crystal & symmetry & case & expt. & functional & remark & result \\
\hline
TiTaNbSi₃ & I4mm, #107 & - & - & r2SCAN meta-GGA & - & average volume per atom 17 Å³ per atom \\
3C-SiC & F-43m & -1.2% uniaxial strain along [001] & unstrained SiC (F-43m): volume = 10.35 Å³/atom (diffraction) & RPBE & - & average volume per atom 11 Å³ per atom \\
InGaAl₂AsSb₃ & Pm, #6 & uniaxial strain ε = +1% along [010] & - & DFT (PBE) & doubtful: the gap is so narrow that the bands may be crossed or inverted & calculated VBM–CBM gap 0.1 eV \\
InGaAl2O6 & R3 & +2.4% biaxial strain in the (0001) plane & - & PBE0@PBE & - & calculated smallest valence-to-conduction band gap at the same k-point 4.996 eV \\
ordered Ge₀.₂Si₀.₈ & C2/m, #12 & uniaxial strain ε = +2% along [010] & - & DFT (PBE) & - & d_max from Si to its first coordination shell 2.427 Å; average transverse strain -0.398 % \\
Li2TaSbO6 & R-3 & - & - & HSE06@PBE & - & calculated smallest valence-to-conduction band gap at the same k-point 5.238 eV \\
Al₂Sc₄InGaN₈ & Cmmm, #65 & - & - & SevenNet-0 (machine-learned potential) & - & formation energy -1.2 eV atom⁻¹ \\
LiBiSn₂O₆ & R3, #146 & at 8 GPa & - & DFT (PBEsol) & - & m_e* 0.87 mₑ \\
Tl2TeCl6 & Fm-3m & +2% uniaxial strain along [001] & - & DFT-LDA & - & strain energy 0.693 meV per atom; uniaxial stress (tension positive) 0.502 GPa \\
InGaAlN₃ & P6₃mc, #186 & - & - & PET-OMat-S (machine-learned potential) & - & lowest optical-branch frequency at the BZ center (negative for an imaginary mode) 58.18 cm^-1 \\
RuRh & C2, #5 & at 4 GPa & - & DFT (PBE) & - & electronic density of states near the Fermi level (within about 0.2 eV) 0.946 states/eV per atom \\
Pt₂Cu₃Al₅ & P4/mmm, #123 & - & - & DFT (PBE) & - & average volume per atom 14 Å³ per atom \\